Computed values

According to PBEsol+D3(BJ), Zn3AgAl2 (#6) (remark: doubtful: it includes the strain energy of another functional's geometry) has a formation energy referenced to the Cmcm phases of Ag2Al and Zn2Al of -1.412 meV/atom.
At the PBEsol level, ZrCoBi (#216) (-1% uniaxial strain along [110]) shows a volume of 19.2 Å3/atom.
According to Hartree-Fock, MgCdZn3S5 (#160) (-2% biaxial strain in the (0001) plane) has a calculated minimum direct energy gap of 9.414 eV.
According to r²SCAN, SiGe4C (#156) (at 1.5 GPa) has a volume of 18.4 Å3/atom.
According to rMS-RPBEl, Cd3InGa2P3Se3 (#8) has an E_form of -0.38 eV atom⁻¹.
According to WC, ScW5 (#10) has a D(E) averaged from about 0.4 eV below to about 0.4 eV above E_F of 0.680 states/eV per atom.
According to rVV10, TlGaSSe (#12) (-3% uniaxial strain along [100]) (remark: without LO-TO splitting) has a highest Γ-point phonon frequency of 297 1/cm.
At the HSE06 level, NbRuCu (#194) shows a calculated band gap E_g of 0.00 eV.
At the PBEsol level, BaSeWO6 (#143) shows an elastic tensor component C33 of 54.03 GPa, an elastic tensor component C44 of 28.06 GPa, a polycrystalline Poisson's ratio ν (Hill average) of 0.319, a polycrystalline longitudinal sound velocity of 3.674 km/s, a polycrystalline shear wave velocity of 1.894 km/s and a Debye temperature from elastic wave velocities of 252.4 K.
At the HSE06 level, Ge5Sb3 (Pm-3m) (remark: doubtful: the cell and its end members may not have kept one structure) shows a mixing enthalpy (reference states: Sb and Ge, both in space group R-3m) of 86.58 meV/atom.
According to r²SCAN+rVV10, 2H-molybdenum ditelluride (#194) (at 2 GPa) has a volume strain ε_V of -4.608 %.
At the EV93 level, Mn5Hg3S8 (#156) (remark: not the ground state) shows a calculated band gap E_g of 0.24 eV.
According to PBEsol, HgGeSe (P3m1) has a lowest zone-center optical phonon frequency (negative if imaginary) of 67.21 1/cm.
At the PBE0 level, Li2MgBr4 (Cmmm) shows a lowest zone-center optical phonon frequency (negative if imaginary) of 61.47 1/cm.
In the lab, Ge3N4 (Fd-3m) shows a highest zone-centre phonon of 854 cm⁻¹ (polycrystal, Raman). According to PBEsol, γ-germanium nitride (remark: without LO-TO splitting) has a highest Γ-point phonon frequency of 825 1/cm.
According to GAM, LaFeGa5 (#123) (remark: not the ground state; doubtful; without LO-TO splitting) has a highest Γ-point phonon frequency of 255 1/cm.